Formula	Symmetry	Case	Method	Remark	Result	experiment
LuNiGa5	P4/mmm	+3% biaxial strain in the (001) plane	PBEsol	-	V/N 17.0 Å³/atom	-
MgPdNiIn	F-43m	-	r2SCAN	-	heat of formation -0.43 eV atom⁻¹	-
Cu2In2Te3S	C2	-	HSE06	-	computed direct gap E_g,dir 1.023 eV	-
AsS	C2/c	at 1.5 GPa	r2SCAN+D3(BJ)	-	V/N 23.0 Å³/atom	AsS (C2/c) at ambient pressure: volume 25.38 Å³/atom (diffraction)
YGe3	Cmcm	-	HSE06	-	density of states N(E) averaged over approximately E_F ± 0.2 eV 0.297 states/eV per atom	-
Xe	Im-3m	-	vdW-DF3-opt2	-	V/N 58.1 Å³/atom	-
Co3FePdNi3	P4mm	-	PBEsol	-	density of states N(E) averaged over approximately E_F ± 0.2 eV 1.132 states/eV per atom; spin polarization near E_F -72.99 %; maximum site-projected spin moment 2.701 Bohr magnetons	-
Mg2GeSiN4	I-42m	-	HSE06	-	computed E_gap 3.58 eV	-
HfVPtS6	Cm	-	BEEF-vdW	doubtful: it includes the strain energy of another functional's geometry	heat of formation -0.90 eV atom⁻¹	-
Au6InSb	Pmm2	-	PBEsol	-	computed E_gap 0.00 eV	-
NbW2Ge2Si4	Fmm2	-	r2SCAN	-	θ_D from the mean sound velocity 568.6 K	-
hexagonal Mn5Ge3	P6_3/mcm	-	r2SCAN	-	net magnetization 1.81 μ_B/atom	saturation moment per atom 1.56 μB (D8_8, 0 K)
Cu6Ge	R-3m	-	r2SCAN	-	heat of formation 0.03 eV atom⁻¹	-
Ca5MnSe6	C2/m	-	HSE06	-	heat of formation -1.99 eV atom⁻¹	-
CaSF	C2/m	-	AM05	-	θ_D from the mean sound velocity 339.1 K	-
Fe4Ir2GaSn	P-4m2	-	PBEsol	-	elastic tensor component C13 202.7 GPa; elastic tensor component C33 213.3 GPa; elastic tensor component C44 113.3 GPa; maximum site-projected spin moment 2.872 Bohr magnetons; Hill-averaged Poisson ratio 0.381; longitudinal wave velocity of the polycrystalline aggregate 4.774 km/s	-